First-principles data

Within r²SCAN, ordered SnTe0.5S0.5 (space group Pmn21) is found to have a magnetization M of 0.00 μ_B/atom. Within r²SCAN, ZnAl2TiN4 (space group Pc) is found to have a ΔH_f of -1.33 eV/atom. MoVSr2O6 (space group P4/mmm) was studied in r²SCAN, from the optical spectrum, where its intraband plasma frequency equals 3.73 eV. When NaNiO2 (C2/m) is measured, the ordered moment is 1 μB (monoclinic Jahn-Teller distorted layered structure, powder, for Ni, neutron diffraction). Within r²SCAN+U, O'3-NaNiO2 (space group C2/m) is found to have a max. atomic moment of 0.99 μB, a saturation magnetic polarisation J_s of 0.00 T and an energy advantage of parallel spin alignment over the best alternative arrangement of -4.3 meV per magnetic atom.